First-principles data

DFT-r2SCAN predicts that Sc6PBi5 (No. 12) has a volume of 25.7 Å³/atom.
PET-OMat-S (machine-learned potential) predicts that MgBeZn4S6 (Cm) has a volume of 19.6 Å³/atom.
PET-OMAD-S (machine-learned potential) gives Ge9Si (I-4) a volume of 22.5 Å³/atom.
PET-OMAD-S (machine-learned potential) gives BaLa2MgS5 (No. 140) (-1% [110] uniaxial strain) a volume of 24.0 Å³/atom.
PET-OMAD-S (machine-learned potential) gives CsKNa2Zn4P4 (No. 107) a volume of 22.5 Å³/atom.
DFT-PBEsol gives In3GaAsSb3 (No. 160) ((10-10) biaxial strain, ε = +1.6%) a volume of 32.1 Å³/atom.
vdW-DF2 predicts that PbRhO3 (No. 194) has a volume of 15.0 Å³/atom.
MACE-MPA-0+D3(BJ) (machine-learned potential) predicts that barium orthosilicate (Ba2SiO4) (No. 11) ((100) biaxial strain, ε = -2.4%) has a volume of 17.3 Å³/atom. Measurements on unstrained Ba2SiO4 (Pnma) find a volume of 15.84 Å³/atom (diffraction).
DFT-PBEsol predicts that metacinnabar (mercury sulfide) (-3.6% [111] uniaxial strain) has a volume of 25.2 Å³/atom. Experimentally, unstrained HgS (F-43m) has a volume of 25.05 Å³/atom (diffraction).
DFT-PBEsol gives GaAlSbAs (No. 25) a volume of 25.8 Å³/atom.
DFT-r2SCAN gives Sn3PbO8 (No. 6) ((001) biaxial strain, ε = +2%) a volume of 12.3 Å³/atom.
SCAN predicts that cubic Laves phase HfW2 has a volume of 17.8 Å³/atom. As measured, it has a volume of 18.23 Å³/atom (diffraction).
SevenNet-0+D3(BJ) (machine-learned potential) predicts that CsCdCO3H (P-6m2) (remark: doubtful: it relaxed to a cell whose proportions differ from the given one's by over 8%) has a volume of 16.4 Å³/atom.
DFT-PBEsol gives Fe7InCN (No. 216) a volume of 10.5 Å³/atom.
r2SCAN+SOC gives Cs2Ca2H2Cl3F (No. 69) a volume of 25.5 Å³/atom.
PET-OMAD-S (machine-learned potential) predicts that NbTaAl (P63/mmc) has a volume of 16.8 Å³/atom.
r2SCAN+D3(BJ) predicts that Bi3S3Se2 (I4/mmm) (remark: doubtful: this method may have relaxed the cell to another structure than the given one) has a volume of 26.0 Å³/atom.
DFT-HSE06 predicts that rorisite (CaFCl) (P4/nmm) has a volume of 17.4 Å³/atom. Experimentally, it has a volume of 17.23 Å³/atom (diffraction).
GFN1-xTB (tight binding) predicts that Sn3Si4Ge7 (No. 160) (ordered, space group R3m, 43% unlike pairs) has a volume of 25.0 Å³/atom.
HISS gives MnCuCo4Sn2 (No. 123) ((001) biaxial strain, ε = -0.75%) (remark: doubtful: it relaxed to a cell whose proportions differ from the given one's by over 8%) a volume of 14.9 Å³/atom.
DFT-PBEsol predicts that Ag2PdO2 (No. 71) ((010) biaxial strain, ε = -2%) has a volume of 12.9 Å³/atom. Experimentally, unstrained Ag2PdO2 (Immm) has a volume of 13.56 Å³/atom (diffraction).
DFT-r2SCAN gives NbCo2 (No. 12) (remark: doubtful: it relaxed to a cell whose proportions differ from the given one's by over 8%) a volume of 13.0 Å³/atom. In experiments on NbCo2 (Fd-3m), the volume is 12.95 Å³/atom (diffraction).
HSE06+D3(BJ) predicts that C18H16S2 (No. 14) (P = 3 GPa) (remark: doubtful: the cell isn't fully relaxed) has a volume of 8.4 Å³/atom. As measured, C18H16S2 (P21/c) at ambient pressure has a volume of 10.58 Å³/atom (300 K, diffraction).
DFT-r2SCAN gives FeAlGe (I4mm) a volume of 13.0 Å³/atom.
MACE-MPA-0 (machine-learned potential) predicts that CdSnO2 (I-42d) has a volume of 17.7 Å³/atom.
HSE06+D3(BJ) gives C2ZnN2Se2 (No. 14) a volume of 18.8 Å³/atom.
SCAN predicts that lanthanum yttrium oxide (LaYO3) (No. 148) (P = 6 GPa) has a volume of 15.2 Å³/atom.
DFT-HSE06 predicts that ScGaBr6 (No. 225) has a volume of 34.7 Å³/atom.
MEAM (force field) predicts that Fe2Co (P-3m1) (-1.2% biaxial strain in the (0001) plane) has a volume of 11.4 Å³/atom.
DFT-HSE06 gives MgAg2SiS2Se2 (C2) a volume of 23.4 Å³/atom.
CHGNet 0.3.0 (machine-learned potential) gives D019 Fe3Ga (-2% [0001] uniaxial strain) a volume of 12.0 Å³/atom. When unstrained Fe3Ga (Pm-3m) is measured, the volume is 12.67 Å³/atom (diffraction).
DFT-PBEsol gives MoNi7 (No. 225) a volume of 11.0 Å³/atom.